DFT results

MACE-MPA-0 (machine-learned potential) gives Ba$_{3}$Sn$_{2}$TiO$_{9}$ (barium tin titanium oxide) (space group P4/mmm) a frequency of the lowest Γ-point optical mode (negative values denote imaginary frequencies) of -276.7 1/cm.
PBE predicts that Zr$_{3}$Si$_{5}$C$_{8}$ (space group P3m1) (under uniaxial strain of -1% in the [0001] direction) has a direction-averaged hole mass m$_{h}$ (harmonic mean) of 0.373 m₀, a strain energy per atom of 1.370 meV/atom and a uniaxial normal stress (compression negative) of -3.387 GPa.
PBEsol predicts that ordered GaTe$_{0.25}$Se$_{0.25}$S$_{0.5}$ (space group Amm2) has a formation energy of -0.4 eV per atom.
In the lab, InAs (F-43m) shows a Poisson's ratio of 0.3, a Knoop hardness of 4.22 GPa, a longitudinal speed of sound of 4.28 km/s, a transverse speed of sound of 2.35 km/s and a Debye temperature of 249 K (bulk value). PET-MAD-S 1.6+D3(BJ) (machine-learned potential) predicts that wurtzite indium arsenide has an elastic stiffness coefficient c$_{44}$ of 21.81 GPa, a Hill-averaged Poisson ratio of 0.304, a Vickers hardness (empirical model) of 3.956 GPa, a longitudinal sound speed in the polycrystalline material of 4.068 km s⁻¹, a polycrystalline transverse sound velocity of 2.158 km s⁻¹ and a θ$_{D}$ from the mean sound velocity of 236.4 K.
PBEsol predicts that K$_{2}$PbGeO$_{4}$ (space group C2) has a formation energy of -1.6 eV per atom.
PBEsol gives ordered Cd$_{0.5}$Hg$_{2.5}$Sb$_{2}$ (space group P-42m) a mean atomic volume of 31 Å³/atom.
r2SCAN predicts that Cu6SnPb (space group Pmm2) (remark: doubtful: it includes the strain energy of another functional's geometry) has a formation energy of 0.1 eV per atom.
PBE predicts that TiMo$_{2}$NbO$_{8}$ (titanium molybdenum niobium oxide) (space group Pmmm) has a magnetization M of 0.0 μ_B/atom.
LDA gives BiBr3 (space group P6322) (remark: doubtful) a direction-averaged hole mass m$_{h}$ (harmonic mean) of 1.419 m₀.
SCAN gives Co$_{2}$Pd intermetallic (space group P-3m1) a DOS within ~0.2 eV of E$_{F}$ of 0.729 states/eV per atom, a mean Fermi speed of 4.216 10⁵ m/s, a spin polarisation of the electronic states near the Fermi level of -62.17 % and a largest local magnetic moment (spin contribution) of 1.920 μB.
PBEsol gives Zr$_{2}$Ta$_{3}$ intermetallic (space group R-3m) a crystallographic density D$_{x}$ of 12.60 g/cm³, a mean nearest-neighbor separation of 2.866 Å, a unit cell dimension a of 4.755 Å, a cell parameter along the c axis of 14.65 Å and a mean distance between the tantalum site and the 14 closest atoms of 3.107 Å.
CHGNet 0.3.0 (machine-learned potential) gives NaBaTiBiO6 (space group F-43m) a mean atomic volume of 14 Å³/atom.
PBEsol gives Cu$_{2}$HOI (space group Pnma) (8 GPa) a mean atomic volume of 13 Å³/atom.
PET-OMat-S (machine-learned potential) gives YScInN3 (space group P-3m1) (P-3m1 order with 33% unlike pairs) a mean atomic volume of 13 Å³/atom.
PBE+D3(BJ) gives WHfS$_{3}$Te (space group P3m1) (0.5 GPa) a mean atomic volume of 21 Å³/atom.
PBEsol predicts that SnSi3C4 (space group P3m1) (-3% biaxial strain in the (0001) plane) has a mean atomic volume of 11 Å³/atom.
PBEsol predicts that Ti$_{3}$GeO$_{8}$ (space group P3m1) (-1% (11-20) biaxial strain) (remark: doubtful) has a direction-averaged hole mass m$_{h}$ (harmonic mean) of 1.348 m₀.
rev-vdW-DF2 gives InB$_{5}$N$_{4}$P$_{2}$ (space group Amm2) a DOS within ~0.4 eV of E$_{F}$ of 0.139 states/eV per atom.
In the lab, unstrained BaZr0.5Ti0.5O3 (alloy, Pm-3m) shows a band gap of 3.3 eV (diffuse reflectance). HSEsol gives ordered BaZr$_{0.5}$Ti$_{0.5}$O$_{3}$ (space group Imm2) (in the unit cell of Pb$_{2}$ZrTiO$_{6}$) a calculated electronic band gap of 3.7 eV.
PBE predicts that Mo$_{6}$PtAl intermetallic (space group Pm-3) (under uniaxial strain of +1% in the [001] direction) has a calculated electronic band gap of 0.0 eV.
PET-OMat-S (machine-learned potential) predicts that Al$_{2}$CS (space group P3m1) has a G$_{H}$ of 58.38 GPa, an E$_{VRH}$ of 143.9 GPa, an elastic stiffness coefficient c$_{11}$ of 218.7 GPa, an elastic stiffness coefficient c$_{12}$ of 65.21 GPa, an elastic stiffness coefficient c$_{13}$ of 27.53 GPa and an elastic stiffness coefficient c$_{33}$ of 152.0 GPa.
PBEsol gives SiGeN$_{2}$O (space group P2$_{1}$) (-1% (100) biaxial strain) a static dielectric constant ε$_{0}$ of 7.
Experiment gives unstrained HgSe (F-43m) a volume of 28.15 Å³/atom (diffraction). PBEsol predicts that zincblende mercury selenide (space group F-43m) (+2.4% (111) biaxial strain) has a mean atomic volume of 30 Å³/atom.
SevenNet-l3i5 (machine-learned potential) gives DyFeCo4 (space group P-6m2) (+1% biaxial strain in the (0001) plane) a strain energy per atom of 1.617 meV/atom and a mean in-plane normal stress in the tension-positive convention of 1.848 GPa.